Computed values

Formula	Space group	System	experiment	Functional	Remark	Result
trigonal RuCo₅	No. 164	biaxial ε∥ = -1.2%, (0001) plane	-	SevenNet-l3i5 (machine-learned potential)	-	V/N 11.4 Å^3/atom
cubic SrNbO₃	-	biaxial ε∥ = -0.75%, (001) plane	-	DFT-r2SCAN	-	computed energy gap 0.00 eV
tetragonal CaFCl	No. 129	lattice parameters set to SrFCl values	-	PET-OMat-S (machine-learned potential)	-	lowest q = 0 optical phonon frequency ν_opt (minus sign if imaginary) 27.75 cm⁻¹
tetragonal ordered Sr₀.₅Ca₀.₅MnBi₂	No. 99	-	-	DFT-PBE	not the ground state	V/N 28.8 Å^3/atom
rock salt sodium fluoride	-	-	static permittivity 5.1 (NaCl structure, single crystal, 298 K)	DFT-PBE	-	ε(0) 5.4
Li2PdO2	Immm	-	volume 10.41 Å³/atom (diffraction)	rSCAN	-	V/N 10.2 Å^3/atom
BiSbSe3	-	sheet	-	DFT-r2SCAN	doubtful	VBM depth below vacuum 5.94 eV
orthorhombic ordered Ba₀.₅Sr₀.₅TiO₃	No. 38	-	-	DFT-PBE	-	enthalpy of formation -3.13 eV atom⁻¹
gallium monophosphide	-	-	Knoop hardness 950 kgf/mm² (25 g load, orientation-dependent), longitudinal speed of sound 6.32 km/s (298 K), transverse speed of sound 3.75 km/s, Debye temperature 445 K (cubic, 300 K)	PET-OMat-S (machine-learned potential)	-	empirical-model Hv 7.488 GPa; aggregate compressional wave velocity VP 5.938 km s⁻¹; transverse elastic wave velocity in the polycrystal 3.518 km s⁻¹; θD^el 421.4 K
HfSn₂SSe₅	-	2D slab, uniaxially strained by +1% along a shortest lattice vector, transverse dimensions unchanged	-	HSE06@PBE	doubtful	E_vac − E_CBM 5.45 eV
hexagonal tungsten mononitride	No. 194	uniaxially strained by +2.25% along [11̄00], zero transverse strain	-	DFT-PBE	-	computed energy gap 0.00 eV
Hf2TiSiO8	I-4m2	+2.4% uniaxial strain along [110]	-	DFT-PBEsol	-	strain energy Es 3.017 meV atom⁻¹; uniaxial stress (+ tensile, − compressive) 3.615 GPa
Ge3N4	I-43d	-	-	DFT-PBE	-	V/N 11.6 Å^3/atom
trigonal ordered Sn₀.₁₂₅Ge₀.₆₂₅Si₀.₂₅	No. 156	ordering with P3m1 symmetry, 40% of pairs unlike	-	DFT (LDA)	doubtful: it includes the strain energy of another functional's geometry	ΔE relative to the P3m1 ordered structure (20% unlike pairs) 1.770 meV atom⁻¹
cubic ruthenium monosilicide	No. 198	lattice parameters set to CoSi values	-	DFT-PBEsol	-	bulk modulus B0 571 GPa
orthorhombic MgZnHgTe₃	No. 44	-	-	DFT-r2SCAN	-	mh* (harmonic average over directions) 0.245 m0
trigonal GeTiO₄	No. 149	+1% (0001) biaxial strain, out-of-plane dimension fixed	-	rigid-ion Morse (force field)	doubtful	strain energy Es 3.187 meV atom⁻¹; average in-plane normal stress (+ tensile, − compressive) 2.273 GPa
V2SSe3	P3m1	-	-	PBE+D3(BJ)	-	V/N 18.5 Å^3/atom
orthorhombic ScBa₂Cu₃O₇	No. 47	-	-	DFT-PBEsol	-	V/N 12.5 Å^3/atom
trigonal HfZrPtSe₆	No. 156	-	-	PBE+D3(BJ)	-	V/N 23.0 Å^3/atom
GeBiSbSe4	I-4m2	-	-	DFT-PBEsol	-	theoretical density 6.568 g cm⁻³; avg. NN distance rNN 2.807 Å; lattice parameter a 5.708 Å; length of lattice vector c 11.16 Å; mean first-shell distance at the Se site 2.847 Å
CuNi2O4	Fd-3m	+1.6% biaxial strain in the (001) plane	-	MACE-MPA-0 (machine-learned potential)	-	strain energy Es 1.607 meV atom⁻¹; average in-plane normal stress (+ tensile, − compressive) 1.526 GPa
CsAu2Cl3	Cmcm	-	-	DFT-r2SCAN	-	enthalpy of formation -0.83 eV atom⁻¹
trigonal Mn₃Co₆Ga₂Sn	No. 164	-3.6% [0001] uniaxial strain	-	CHGNet 0.3.0 (machine-learned potential)	-	strain energy Es 7.540 meV atom⁻¹; uniaxial stress (+ tensile, − compressive) -5.685 GPa